First-principles data

Within PET-OMat-S (machine-learned potential), Na2UBr6 (Fm-3m) is found to have a lowest zone-centre optic mode frequency (negative when imaginary) of -79.27 cm-1.
Hg₂CdTe₃ (P3̄m1) was studied in PET-OMat-S (machine-learned potential), where its lowest zone-centre optic mode frequency (negative when imaginary) equals -50.02 cm-1.
C10H2I2O2S2 (P21/c) (at 6 GPa) was studied in rVV10, where its lowest zone-centre optic mode frequency (negative when imaginary) equals 11.27 cm-1.
C₁₀H₁₈Br₂N₄S₂Sn (P1̄) (at 1 GPa) was studied in rVV10, where its lowest zone-centre optic mode frequency (negative when imaginary) equals 42.49 cm-1.
Li₂CaMgCl₆ (R3) was studied in PBEsol, where its lowest zone-centre optic mode frequency (negative when imaginary) equals 92.37 cm-1.
InMnGaBr₆ (P312) was studied in LDA, where its lowest zone-centre optic mode frequency (negative when imaginary) equals 34.72 cm-1.
Mn₂CrSi (I4/mmm) was studied in SevenNet-l3i5 (machine-learned potential) (remark: doubtful: it relaxed to a cell whose proportions differ from the given one's by over 8%), where its lowest zone-centre optic mode frequency (negative when imaginary) equals 141.0 cm-1.
SrTiIrAl (F4̄3m) was studied in vdW-DF-cx, where its lowest zone-centre optic mode frequency (negative when imaginary) equals 123.0 cm-1.
PtS (P42/mmc) was studied in PBEsol, where its lowest zone-centre optic mode frequency (negative when imaginary) equals 107.5 cm-1.
Within PET-OMat-S (machine-learned potential), Hf₈V₃CrIr₄ (Pm3̄m) is found to have a lowest zone-centre optic mode frequency (negative when imaginary) of 83.57 cm-1.
HfAu₂ (I4/mmm) (at 3 GPa) was studied in PBEsol, where its lowest zone-centre optic mode frequency (negative when imaginary) equals 104.0 cm-1.
Within PBEsol, Ta₂CrOs (P4/mmm) is found to have a lowest zone-centre optic mode frequency (negative when imaginary) of 107.3 cm-1.
Within SevenNet-0 (machine-learned potential), ZnCd₅Se₃Te₃ (Pm) is found to have a lowest zone-centre optic mode frequency (negative when imaginary) of 27.81 cm-1.
Within rVV10, TaNb5C3Te6 (Cm) is found to have a lowest zone-centre optic mode frequency (negative when imaginary) of 73.92 cm-1.
MoNi5Si6 (P4mm) was studied in PET-OMat-S (machine-learned potential), where its lowest zone-centre optic mode frequency (negative when imaginary) equals 87.60 cm-1.
Sr₂Ir (I4/mcm) was studied in LDA, where its lowest zone-centre optic mode frequency (negative when imaginary) equals -54.08 cm-1.
crystalline borazine (BNH₂) (at 1.5 GPa) was studied in rVV10, where its lowest zone-centre optic mode frequency (negative when imaginary) equals 61.55 cm-1.
Within LDA, CH₄ (methane) (I4̄3m) (remark: doubtful: the pseudopotential, basis or grid may have caused an error) is found to have a lowest zone-centre optic mode frequency (negative when imaginary) of 214.1 cm-1.
TaV₂Mo₂Si₁₀ (I4/mmm) was studied in MACE-MPA-0 (machine-learned potential), where its lowest zone-centre optic mode frequency (negative when imaginary) equals 67.15 cm-1.
Ta4VC4 (I4/m) was studied in MACE-MPA-0 (machine-learned potential), where its lowest zone-centre optic mode frequency (negative when imaginary) equals 81.42 cm-1.
Within SevenNet-l3i5 (machine-learned potential), Mg₂LaTaO₆ (R3̄) is found to have a lowest zone-centre optic mode frequency (negative when imaginary) of 69.72 cm-1.
Within MACE-MPA-0 (machine-learned potential), ScTiCoZn (P4mm) is found to have a lowest zone-centre optic mode frequency (negative when imaginary) of 109.0 cm-1.
Within PBEsol, MgMo₅Te₈ (F4̄3m) is found to have a lowest zone-centre optic mode frequency (negative when imaginary) of 43.30 cm-1.
Within MACE-MPA-0 (machine-learned potential), MgCu₅S₃Te₃ (P3m1) is found to have a lowest zone-centre optic mode frequency (negative when imaginary) of 17.83 cm-1.
Co₂NiCu₃ (P3m1) was studied in MACE-MPA-0 (machine-learned potential), where its lowest zone-centre optic mode frequency (negative when imaginary) equals 56.60 cm-1.
GeCrF6 (R-3) was studied in PBEsol, where its lowest zone-centre optic mode frequency (negative when imaginary) equals 67.46 cm-1.
low cristobalite (silicon(IV) oxide) was studied in PBEsol, where its lowest zone-centre optic mode frequency (negative when imaginary) equals 45.01 cm-1, its mean electronic dielectric constant ε∞ equals 2.253, its orientationally averaged refractive index in the long-wavelength limit equals 1.501 and its double refraction (ne − no) equals -0.004. Experimentally, SiO2 (P41212) has an electronic permittivity of 2.21 (in the basal plane), a refractive index of 1.484 (α-cristobalite, at 589.2 nm) and a size of the birefringence of 0.003 (β-cristobalite (low), at 589 nm).
Within MACE-MPA-0 (machine-learned potential), Ta₆PtAl (Pm3̄) is found to have a lowest zone-centre optic mode frequency (negative when imaginary) of 72.24 cm-1.
Within PBEsol, MgCuS₂ (P3m1) is found to have a lowest zone-centre optic mode frequency (negative when imaginary) of 62.28 cm-1.
Er₃PbB (Pm3̄m) was studied in PET-OMat-S (machine-learned potential), where its lowest zone-centre optic mode frequency (negative when imaginary) equals 69.99 cm-1.
Within PBEsol, Ba₂P₂O₇ (dibarium pyrophosphate) (C2/m) is found to have a lowest zone-centre optic mode frequency (negative when imaginary) of -41.30 cm-1, an energy at which optical absorption first reaches 10 per micrometre of 6.255 eV, an optical reflectivity at a wavelength of 589 nm of 7.364 %, a n at 589 nm of 1.745, an extinction coefficient k at 589 nm of 0.000 and a n at 193 nm of 2.131.
Within LDA, YPb2 (I41/amd) is found to have a lowest zone-centre optic mode frequency (negative when imaginary) of 12.02 cm-1.